Within r2SCAN+rVV10, rock-salt RbCl (remark: of the electrons alone, at long wavelengths) is found to have a refractive index of 1.51 and a birefringence of 0.000. As measured, it has a refractive index of 1.494 (at 589 nm). Within revPBE, CaCuP₂O₇ [P2₁/c] (remark: of the electrons alone, at long wavelengths) is found to have a refractive index of 1.87 and a birefringence of 0.204. orthoferrite TmFeO₃ was studied in HSE06 (remark: of the electrons alone, at long wavelengths), where its refractive index equals 2.22 and its birefringence equals 0.0576. LiI [Fm-3m] (on the r2SCAN+rVV10 structure) was studied in PBEsol (remark: on the structure from r²SCAN+rVV10, of the electrons alone, at long wavelengths), where its refractive index equals 2.06 and its birefringence equals 0.000. In experiments on it, the refractive index is 1.96 (NaCl type, single crystal, at 470 nm). Within HSE06, BaEr₂ZnO₅ [Pnma] (remark: of the electrons alone, at long wavelengths) is found to have a refractive index of 1.99 and a birefringence of 0.0152. Within HSEsol, PrScO3 [Pnma] (remark: of the electrons alone, at long wavelengths) is found to have a refractive index of 2.08 and a birefringence of 0.0475. As measured, PrScO3 (Pnma) has a refractive index of 2.2 (film, ellipsometry at 400 nm). Within HSE06, orthorhombic GdScO₃ (using the r²SCAN-relaxed structure) (remark: on the structure from r²SCAN, of the electrons alone, at long wavelengths) is found to have a refractive index of 2.05 and a birefringence of 0.0490. In the lab, GdScO3 (Pnma) shows a refractive index of 2.17 (film, ellipsometry at 400 nm). Within r2SCAN with independent particles and HSE06's gap, at 589 nm, rock-salt NaF [Fm-3m] (on the r2SCAN structure) is found to have a refractive index of 1.33 and a birefringence of 0.000. In the lab, it shows a refractive index of 1.325 (NaCl structure, at 589 nm, 298 K). tetragonal CdP₂ was studied in r2SCAN0 (remark: of the electrons alone, at long wavelengths), where its refractive index equals 2.78 and its birefringence equals 0.0910. Experiment gives it a refractive index of 3.281 (single crystal, at 632.8 nm, along c, 293 K). Within BLYP, rutile (TiO₂) (remark: of the electrons alone, at long wavelengths) is found to have a refractive index of 2.81 and a birefringence of 0.301. In the lab, TiO2 (P42/mnm) shows a refractive index of 2.6 (rutile, single crystal, at 1000 nm) and a size of the birefringence of 0.287 (rutile, at 589 nm). rock-salt KBr [Fm-3m] was studied in LDA (remark: of the electrons alone, at long wavelengths), where its refractive index equals 1.66 and its birefringence equals 0.000. When it is measured, the refractive index is 1.537 (at 2700 nm). Within PBEsol, BiTaO₄ [Pnna] (remark: of the electrons alone, at long wavelengths) is found to have a refractive index of 2.45 and a birefringence of 0.0919. BaCoF₄ [Cmc2₁] was studied in PBE+U (remark: of the electrons alone, at long wavelengths), where its refractive index equals 1.59 and its birefringence equals 0.0532. Within r2SCAN+D3, PbF₂ [Fm3̄m] (remark: of the electrons alone, at long wavelengths) is found to have a refractive index of 1.78 and a birefringence of 0.000. As measured, it has a refractive index of 1.7722 (at 550 nm, 293 K). columbite MnNb₂O₆ was studied in revPBE (remark: of the electrons alone, at long wavelengths), where its refractive index equals 2.52 and its birefringence equals 0.148. cubic BaF₂ [Fm3̄m] (geometry optimized at the r²SCAN-D4 level) was studied in r2SCAN (remark: of the electrons alone, at long wavelengths), where its refractive index equals 1.51 and its birefringence equals 0.000. In the lab, it shows a refractive index of 1.474 (CaF2 structure, at 589 nm).